monoclinic Mg₂Ge₂PSb₃ (C2, no. 5); r2SCAN+D3(BJ) (remark: doubtful); ⟨ε_∞⟩: 12.17; orientationally averaged refractive index in the long-wavelength limit: 3.489
La2Co2PbSi (P4mm); DFT (PBEsol); lowest zone-center optical phonon frequency (negative if imaginary): 72.52 1/cm
B2 PdMn (Pm3̄m, no. 221), (001) plane strained biaxially by +2.4%, remaining dimensions unchanged; r2SCAN meta-GGA (remark: not the ground state; doubtful); Fermi velocity averaged over the Fermi surface: 5.691 10⁵ m/s; strain-induced change in total energy: 9.787 meV/atom
tetragonal MnCuYGe₂ (I4̄m2, no. 119); r2SCAN+rVV10; heat of formation: -0.6 eV atom⁻¹
trigonal SnLiRbCl₆ (P312, no. 149), P = 2 GPa; r2SCAN meta-GGA; lowest zone-center optical phonon frequency (negative if imaginary): 44.91 1/cm; ⟨ε_∞⟩: 2.725; orientationally averaged refractive index in the long-wavelength limit: 1.651; signed birefringence (n_ε − n_ω): -0.065
hexagonal Al₃Pd₂Y (P6/mmm, no. 191); HSE06 hybrid DFT; calculated band gap: 0.0 eV
wurtzite CdTe (P63mc), +3% shear strain between [11-20] and [1-100]; DFT-LDA; lowest zone-center optical phonon frequency (negative if imaginary): 24.18 1/cm
rhombohedral Al₆GaP₄As₃ (R3m, no. 160), ε_biax = +2% in the (112̄0) plane; DFT (PBEsol); out-of-plane strain normal to (112̄0): -1.152 %
tetragonal ordered AlAs₀.₂Sb₀.₈ (I4̄, no. 82), P = 1.5 GPa; DFT (PBEsol); lowest zone-center optical phonon frequency (negative if imaginary): 77.24 1/cm; lattice thermal conductivity at 300 K, averaged over x, y and z: 26.72 W/m·K; κ_L perpendicular to c at 300 K: 27.14 W/m·K; c-axis lattice thermal conductivity at 300 K: 25.88 W/m·K; average lattice thermal conductivity of the isotopically pure crystal at 300 K: 27.11 W/m·K
tetragonal silica (SiO₂) (I4̄, no. 82); r2SCAN+D3(BJ)-ATM; cell volume per atom: 16 A^3/atom [experiment: SiO2 (P3221): volume = 12.55 Å³/atom (diffraction)]
orthorhombic MoWVSi₆ (Fmm2, no. 42); r2SCAN meta-GGA; calculated band gap: 0.0 eV
tetragonal Al₂GaInP₄ (P4̄2m, no. 111), +1.6% strain applied along the [001] axis; GFN1-xTB (tight binding) (remark: without LO-TO splitting); highest optical phonon frequency at Γ: 366 1/cm